DFT results

crystal  method  V/N [Å3/atom]  measured
WC-type niobium nitride  PET-OMat-S (machine-learned potential)  11  volume = 10.44 Å³/atom (diffraction)